Calculated properties

Al1 O4 W1 [C2/m] / DFT (PBE) / E_form -2.45 eV/atom
Ir1 P1 Ru1 [F-43m] / r2SCAN meta-GGA / volumetric mass density 12.75 g/cm³ / energy of cohesion 6.04 eV/atom / DOS at the Fermi level 0.81 per eV per atom
Ca2 Lu1 O5 Tl1 [Cmc21] / HSE06 hybrid DFT / theoretical smallest direct gap 3.11 eV
Cl6 Rb3 V1 [R-3m] / r2SCAN+U / volume per atom 33.4 Å^3/atom
WFe2B2 [Pmc21] / DFT (PBE) / volume per atom 9.6 Å^3/atom
Ce4 La3 O10 Te2 [I4mm] / DFT (PBE) / volume per atom 18.1 Å^3/atom
Mg3 O6 Se1 [R-3] / diffusion Monte Carlo on cohesion (with LDA's fixed nodes) / diffusion Monte Carlo cohesive energy 4.47 eV/atom
Li3Sc(BO3)2 [P21/c] / HSE06 hybrid DFT / theoretical band-gap energy 6.70 eV
As1 Hg1 Rb1 [P63/mmc] / r2SCAN+rVV10 / volumetric mass density 6.37 g/cm³ / formation energy with respect to competing phases -35 meV per atom / energy of cohesion 1.99 eV/atom / DOS at the Fermi level 0.03 per eV per atom
B4 Co1 Th1 [I4/mmm] / r2SCAN meta-GGA / E_form -0.45 eV/atom
O3-sodium cobalt oxide / DFT (PBE) / theoretical band-gap energy 0.90 eV
Au1 Li1 Te4 [P2/c] / r2SCAN+rVV10 / theoretical band-gap energy 0.33 eV
Al3 Cs2 F13 Tl2 [P4mm] / r2SCAN meta-GGA / net spin moment 0.00 Bohr magnetons per atom
C6 Cs2 Fe1 Li1 N6 [Fm-3m] / r2SCAN meta-GGA / volume per atom 18.2 Å^3/atom; vs experimental value: volume 18.46 Å³/atom (diffraction)
La2C [P-3m1] / r2SCAN+rVV10 / E_form -0.22 eV/atom
Mn7O8 [Fm-3m] / r2SCAN meta-GGA / largest local moment 4.17 μB / volume magnetization μ0M 0.21 T / energy of the lowest non-ferromagnetic order relative to the ferromagnetic state -94 meV per magnetic atom
F1 Li3 Te1 [Pm-3m] / r2SCAN+rVV10 / volumetric mass density 3.81 g/cm³ / energy of cohesion 3.57 eV/atom
Be1 Li1 P1 [P4/nmm] / LAK / volume per atom 13.1 Å^3/atom; vs experimental value: volume 13.15 Å³/atom (diffraction)
Au4 La3 Si4 [Immm] / r2SCAN meta-GGA / volumetric mass density 9.38 g/cm³ / energy of cohesion 4.75 eV/atom / DOS at the Fermi level 0.261 per eV per atom
Al1 Mg1 Mn2 Ni4 [P4/mmm] / r2SCAN meta-GGA / volume per atom 12.4 Å^3/atom
RbAlGe2O6 [P-31m] / HSE06 hybrid DFT / bulk modulus K at the HSE06 level 74 GPa / elastic shear modulus μ at the HSE06 level 36 GPa / modulus of elasticity (HSE06) 94 GPa
Ga3 Gd1 Ni1 Zn1 [Cmcm] / r2SCAN+rVV10 / largest local moment 7.08 μB / volume magnetization μ0M 0.00 T / abs(P(EF)) 0.0 % / energy of the lowest non-ferromagnetic order relative to the ferromagnetic state -11 meV per magnetic atom
A-site-ordered perovskite BaLaCo2O6 [P4/mmm] / r2SCAN meta-GGA / largest local moment 1.99 μB / volume magnetization μ0M 0.48 T / abs(P(EF)) 44 %; vs experimental value: saturation moment per atom 0.4 μB (5 K, SQUID magnetometry)
Gd1 Li1 Pb6 [Fm-3m] / r2SCAN meta-GGA / net spin moment 0.00 Bohr magnetons per atom
CaPdGa [Pnma] / r2SCAN meta-GGA / E_form -0.77 eV/atom
Li7BiO6 [R3] / HSE06 hybrid DFT / theoretical smallest direct gap 3.88 eV
F6 Ge1 H2 Si1 [R3m] / rev-vdW-DF2 / net spin moment 0.00 Bohr magnetons per atom
Lu1 O8 Rb1 W2 [Pbcn] / r2SCANh / theoretical smallest direct gap 5.57 eV / theoretical energy gap including spin-orbit interaction 5.54 eV / volumetric mass density 6.54 g/cm³ / formation energy with respect to competing phases 18 meV per atom
palladous oxide (PdO) [Fm-3m] / r2SCAN meta-GGA / volume per atom 11.5 Å^3/atom; vs experimental value: PdO (P42/mmc): volume 12.23 Å³/atom (diffraction)
Na2LiBO3 [P21/m] / r2SCAN meta-GGA / volumetric mass density 2.48 g/cm³ / formation energy with respect to competing phases 38 meV per atom / energy of cohesion 4.84 eV/atom
tribarium tungstate (Ba3WO6) [C2/m] / PBE0 / volume per atom 16.9 Å^3/atom
Al1 As2 Cu1 Na2 [Ibam] / r2SCAN meta-GGA / r2SCAN-calculated ε_inf 8.75